DFT results

Formula & Space group & Case & Functional & Remark & Calculated E$_{gap}$ [eV] & experiment \\
\hline
NpPt2Ge2 & I4/mmm & - & HSE06 & not the ground state; doubtful: it relaxed to a cell whose proportions differ from the given one's by over 8% & 0.00 & - \\
monoclinic C$_{4}$H$_{8}$N$_{2}$S$_{2}$ & C2/c & - & M06-SX & - & 5.16 & - \\
tetragonal LiAgAlInS$_{4}$ & I$\bar{4}$ & - & AM05 & - & 1.89 & - \\
monoclinic PbSn$_{4}$Te$_{5}$ (lead tin telluride) & C2/m & - & HSE06 & - & 0.40 & - \\
monoclinic MgMn$_{2}$Hg$_{2}$Te$_{5}$ (magnesium manganese mercury telluride) & Cm & - & r2SCAN & - & 0.69 & - \\
Al4 Ge1 S10 Zr1 & Amm2 & - & HSE06 & - & 1.42 & - \\
MnRuP & P-62m & - & r2SCAN & not the ground state & 0.00 & - \\
monoclinic Ca$_{2}$ZrSnS$_{6}$ (calcium zirconium tin sulfide) & P2$_{1}$/c & (001) biaxial strain, ε = +0.8% & r2SCAN & - & 0.93 & - \\
rhombohedral In$_{6}$GaAs$_{7}$ (indium gallium arsenide) & R3 & with the lattice vectors of In$_{6}$GaP$_{7}$ & HSE06 & - & 1.15 & - \\
rhombohedral SrBi$_{2}$SnO$_{6}$ (strontium bismuth tin oxide) & R3 & (10$\bar{1}$0) biaxial strain, ε = -2.4% & LDA & doubtful: the cells may differ in a second way, such as a distortion that only some of them made, so their differences needn't come from the stated change & 2.79 & - \\
rhombohedral BaBiO$_{3}$ & - & uniaxial strain ∥ [0001]: -3% & HSE06 & - & 1.07 & - \\
YTaO4 & Cmc21 & - & DD-r2SCANH & - & 5.78 & YTaO4 (phase not stated): optical gap 5.1 eV (undoped, absorption and luminescence spectra) \\
α-Ti & - & - & PBEsol+SOC & - & 0.00 & band gap 0 eV (a metal, no gap) \\
tetragonal Ti-Co-Au-Al compound Ti$_{4}$CoAu$_{8}$Al$_{3}$ & P4/mmm & at 8 GPa & HSE06 & - & 0.00 & - \\
Ti2MoNi & Fm-3m & - & HSE06 & - & 0.00 & - \\
ordered In$_{0.2}$Ga$_{0.2}$Al$_{0.6}$Sb & #160 & +3% biaxial strain in the (0001) plane & PBEsol & - & 0.00 & - \\